DFT results

Sc2InGa2N5 [R-3m], +2.25% biaxial strain in the (0001) plane
functional: PET-MAD-S 1.6 (machine-learned potential)
mean atomic volume: 11.1 Å³ per atom

WMo3N2 [C2/m], -1% biaxial strain in the (010) plane
functional: r²SCAN
mean atomic volume: 12.0 Å³ per atom

WTaSi2 [No. 26]
functional: MACE-MPA-0 (machine-learned potential)
mean atomic volume: 14.7 Å³ per atom

KAgO [No. 139]
functional: PBEsol
mean atomic volume: 21.6 Å³ per atom
experiment: volume 22.40 Å³/atom (diffraction)

Mn6SiSnC2 [No. 123]
functional: PBEsol
mean atomic volume: 10.8 Å³ per atom

B-Nb2O5 [C2/c]
functional: PBEsol
mean atomic volume: 12.0 Å³ per atom
experiment: volume 11.91 Å³/atom (diffraction)

quartz (SiO2) [No. 154]
functional: PBEsol
mean atomic volume: 12.9 Å³ per atom
experiment: volume 12.56 Å³/atom (diffraction)

SnSi2O6 [C222]
functional: MACE-MPA-0 (machine-learned potential)
mean atomic volume: 16.5 Å³ per atom

K4AgAuBi2 [No. 12], -0.5% (100) biaxial strain
functional: r²SCAN
mean atomic volume: 35.2 Å³ per atom

Na2CoRuO4 [C2/m], +0.8% biaxial strain in the (100) plane
functional: PET-OMat-S (machine-learned potential)
mean atomic volume: 11.2 Å³ per atom

MgSnO2 [No. 99]
functional: PBE+D3
mean atomic volume: 17.3 Å³ per atom

Fe7Co [No. 10], ε_[010] = -1%, uniaxial
functional: PBEsol
mean atomic volume: 10.9 Å³ per atom

body-centered cubic W, -2% (001) biaxial strain
functional: spline MEAM (force field)
mean atomic volume: 15.8 Å³ per atom
experiment: unstrained W (Im-3m): volume 15.85 Å³/atom (diffraction)

PrLaAl2Si2 [No. 44]
functional: PET-OMat-S (machine-learned potential)
mean atomic volume: 22.5 Å³ per atom

CaSiN2 [P-6m2]
functional: rev-vdW-DF2
mean atomic volume: 18.9 Å³ per atom
experiment: CaSiN2 (Pbca): volume 12.11 Å³/atom (150 K, diffraction)

Nb2N [No. 164]
functional: LDA
mean atomic volume: 13.3 Å³ per atom

double perovskite Sr2MgMoO6 [No. 87]
functional: PBE
mean atomic volume: 12.6 Å³ per atom
experiment: Sr2MgMoO6 (P-1): volume 12.27 Å³/atom (diffraction)

MoWO6 [No. 38]
functional: PBE
mean atomic volume: 14.4 Å³ per atom

W3MoO12 [P4mm], -1.6% biaxial strain in the (001) plane
functional: PBE
mean atomic volume: 14.2 Å³ per atom

HfNiGe [No. 216], -2% (001) biaxial strain
functional: PBE
mean atomic volume: 16.4 Å³ per atom

Mg3H4Se5 [P-3m1], at 2 GPa
functional: PET-OMat-S+D3(BJ) (machine-learned potential)
mean atomic volume: 16.9 Å³ per atom

LiCu4PAs2 [No. 123], at 12 GPa
functional: PET-OMAD-S (machine-learned potential)
mean atomic volume: 15.6 Å³ per atom

GeSi3O8 [No. 71]
functional: r²SCAN
mean atomic volume: 8.2 Å³ per atom

wurtzite MgTe, +2.4% (11-20) biaxial strain
functional: PBE
mean atomic volume: 35.4 Å³ per atom
experiment: unstrained MgTe (P63mc): volume 33.00 Å³/atom (diffraction)